crystal	space group	experiment	theory	MLFF Reuss bound on the bulk modulus at room temperature [GPa]
hexagonal Zr5BSb3	P63/mcm, hexagonal	-	a learned potential, Reuss's bound at 300 K, on a structure that the potential relaxed and DFT didn't	129
rhombohedral Rb5AgSb2	R-3m, rhombohedral	-	a learned potential, Reuss's bound at 300 K, on a structure that the potential relaxed and DFT didn't	13.3
cubic Ca2AuSb	Fm-3m, cubic	-	PET-OMAD, Reuss's bound at 300 K (on a structure that the potential relaxed and DFT didn't)	44
orthorhombic Cu2In3Pb	Pmma, orthorhombic	-	a learned potential, Reuss's bound at 300 K, on a structure that the potential relaxed and DFT didn't	59.8
tetragonal Tm2AgGe2	P4/mbm, tetragonal	-	a learned potential, Reuss's bound at 300 K, on a structure that the potential relaxed and DFT didn't	84.2
tetragonal CaZn2Si2	I4/mmm, tetragonal	-	PET-OMAD, Reuss's bound at 300 K, on a structure that the potential relaxed and DFT didn't	72.1
tetragonal Na2TmTl5	P4/mmm, tetragonal	-	PET-OMat, Reuss's bound at 300 K (on a structure that the potential relaxed and DFT didn't)	29
tetragonal LiNi4O5	I4/m, tetragonal	-	PET-OMat, Reuss's bound at 300 K, on a structure that the potential relaxed and DFT didn't	139.4
orthorhombic Li3FeO4	Cmmm, orthorhombic	-	a learned potential, Reuss's bound at 300 K, on a structure that the potential relaxed and DFT didn't	99.5
cubic Tl2Sr2O3	I213, cubic	-	a learned potential, Reuss's bound at 300 K, on a structure that the potential relaxed and DFT didn't	58.8
hexagonal Sc2CSb	P63/mmc, hexagonal	-	a learned potential, Reuss's bound at 300 K, on a structure that the potential relaxed and DFT didn't	104.6
hexagonal NaCuSe	P63/mmc, hexagonal	-	a learned potential, Reuss's bound at 300 K, on a structure that the potential relaxed and DFT didn't	32.6
fluorite CaF2	-	bulk modulus 84.1 GPa (fluorite, 298 K, adiabatic, from single-crystal elastic constants, pulse ultrasonic)	a learned potential, Reuss's bound at 300 K, on a structure that the potential relaxed and DFT didn't	83.4
orthorhombic Zr3C2	Fddd, orthorhombic	-	a learned potential, Reuss's bound at 300 K, on a structure that the potential relaxed and DFT didn't	165.5
cubic CaZn	Pm-3m, cubic	-	PET-OMAD, Reuss's bound at 300 K, on a structure that the potential relaxed and DFT didn't	34.9
tetragonal CaPtAs	I41md, tetragonal	-	PET-OMAD, Reuss's bound at 300 K (on a structure that the potential relaxed and DFT didn't)	95
cubic Nd4ON3	Pm-3m, cubic	-	a learned potential, Reuss's bound at 300 K, on a structure that the potential relaxed and DFT didn't	146.7
θ-TaN	-	bulk modulus 351 GPa (powder, in situ high-pressure X-ray diffraction)	PET-OMAD, Reuss's bound at 300 K, on a structure that the potential relaxed and DFT didn't	303.3
Mg2Ir5SiB2	P4/mbm	-	a learned potential, Reuss's bound at 300 K, on a structure that the potential relaxed and DFT didn't	246.7
orthorhombic NaAgS	Cmcm, orthorhombic	-	a learned potential, Reuss's bound at 300 K, on a structure that the potential relaxed and DFT didn't	23.2
hexagonal LiNbTe2	P63/mmc, hexagonal	-	PET-OMAD, Reuss's bound at 300 K (on a structure that the potential relaxed and DFT didn't)	54
Ir5Zn2B2As	P4/mbm	-	a learned potential, Reuss's bound at 300 K, on a structure that the potential relaxed and DFT didn't	239.1
tetragonal PrNi2As2	P4/nmm, tetragonal	-	a learned potential, Reuss's bound at 300 K, on a structure that the potential relaxed and DFT didn't	123.2
monoclinic CeTi2O6	C2/m, monoclinic	-	a learned potential, Reuss's bound at 300 K, on a structure that the potential relaxed and DFT didn't	159.9
monoclinic Ca2PdAg2Zn4	C2/m, monoclinic	-	PET-OMat, Reuss's bound at 300 K (on a structure that the potential relaxed and DFT didn't)	54
hexagonal MgNi3B2	P6222, hexagonal	-	a learned potential, Reuss's bound at 300 K, on a structure that the potential relaxed and DFT didn't	188.3
cubic Hg3Tl4	I-43d, cubic	-	a learned potential, Reuss's bound at 300 K, on a structure that the potential relaxed and DFT didn't	26.5
tetragonal Ir5Zn2GeB2	P4/mbm, tetragonal	-	a learned potential, Reuss's bound at 300 K, on a structure that the potential relaxed and DFT didn't	252.4
monoclinic Ho2CrO6	C2/c, monoclinic	-	a learned potential, Reuss's bound at 300 K, on a structure that the potential relaxed and DFT didn't	126.8
layered LiCoO2	R-3m, rhombohedral	bulk modulus 149 GPa	PET-OMAD, Reuss's bound at 300 K (on a structure that the potential relaxed and DFT didn't)	136
orthorhombic TcSiP	Cmc21, orthorhombic	-	PET-OMAD, Reuss's bound at 300 K (on a structure that the potential relaxed and DFT didn't)	187
orthorhombic Ni2MnO4	Cmmm, orthorhombic	-	PET-OMat, Reuss's bound at 300 K, on a structure that the potential relaxed and DFT didn't	128.8